DFT results

crystal & symmetry & system & experimental value & functional & remark & result \\
\hline
B2 OsTi & Pm$\bar{3}$m & - & - & MACE-MPA-0 (a learned potential that was trained on PBE), at its own relaxed structure and not DFT's & - & formation energy from the elements -0.71 eV per atom \\
perovskite calcium stannate & - & - & - & rev-vdW-DF2 & - & c$_{33}$ 240 GPa; c$_{44}$ 70.9 GPa; c$_{66}$ 90.1 GPa \\
orthorhombic lead(II) bromide & - & - & volume = 30.34 Å³/atom (diffraction) & PBE0 & - & atomic volume 33.1 A^3/atom \\
alpha-Bi$_{2}$O$_{5}$Se & - & - & formation enthalpy = -902.5 kJ/mol (polycrystal, 298.15 K, solution calorimetry) & r2SCAN+rVV10 & - & formation energy from the elements -1.26 eV per atom \\
Ta$_{5}$Ge$_{3}$ & I4/mcm & - & a = 6.599, c = 12.01 Å (α) & vdW-DF-cx & - & length of lattice vector a 6.607 Å; c lattice constant 11.973 Å \\
ZnTm$_{2}$BaO$_{5}$ & Pnma & - & volume = 13.57 Å³/atom (diffraction) & PBE0 & - & atomic volume 13.3 A^3/atom \\
Cs3Bi2Br9 & P-3m1 & - & - & DFT (PBEsol) & - & formation energy from the elements -1.25 eV per atom \\
C & Fd-3m & - & shear modulus = 533 GPa (diamond, polycrystal, 298 K), Young's modulus = 1140 GPa (single crystal, GHz ultrasonic interferometry), Poisson's ratio = 0.07 (diamond, indenter), C11 = 1076 GPa (diamond, single crystal, 298 K, adiabatic), C12 = 125 GPa (cubic, single crystal) & OFR2 & - & aggregate shear modulus 515 GPa; polycrystalline Young's modulus E 1107 GPa; polycrystalline Poisson's ratio ν 0.0738; c$_{11}$ 1046 GPa; c$_{12}$ 126 GPa; c$_{13}$ 126 GPa \\
RbC8 & Fddd & - & formation enthalpy = -48.5 kJ/mol, or -0.0559 eV/atom (from graphite and excess metal) & DFT (r2SCAN) & - & formation energy from the elements -0.06 eV per atom \\
red bronze KMo3O9 & C2/m & on the r2SCAN structure & - & G0W0 from r2SCAN, plus r2SCAN's shift by spin-orbit coupling & - & computed min. direct gap 1.44 eV \\
h-terbium indate & - & - & a = 6.319, c = 12.295 Å (hexagonal YMnO3 type) & DFT (PBEsol) & - & length of lattice vector a 6.297 Å; c lattice constant 12.234 Å \\
CoBr$_{2}$ (cobalt bromide) & P$\bar{3}$m1 & - & a = 3.7, c = 6.13 Å (CdI2 type (C6)) & rev-vdW-DF2 & - & length of lattice vector a 3.692 Å; c lattice constant 6.002 Å \\
Heusler Pd$_{2}$LiGe & Fm$\bar{3}$m & - & - & r2SCAN+D4 & - & formation energy from the elements -0.59 eV per atom \\
matlockite-type bismuth oxide iodide & - & - & volume = 24.34 Å³/atom (295 K, diffraction) & r2SCAN+D4 & - & atomic volume 24.9 A^3/atom \\
rocksalt silver bromide & Fm$\bar{3}$m & - & highest zone-centre phonon = 85 cm⁻¹ (25 K, far-infrared reflection) & PET-OMAD, harmonic, on a structure that the potential relaxed and DFT didn't & without LO-TO splitting & ω$_{max}$(Γ) 90 cm⁻¹ \\
gamma-Ni$_{31}$Si$_{12}$ & - & - & - & DFT-LDA & - & spin contribution to the Ni magnetic moment 0.00 μ_B \\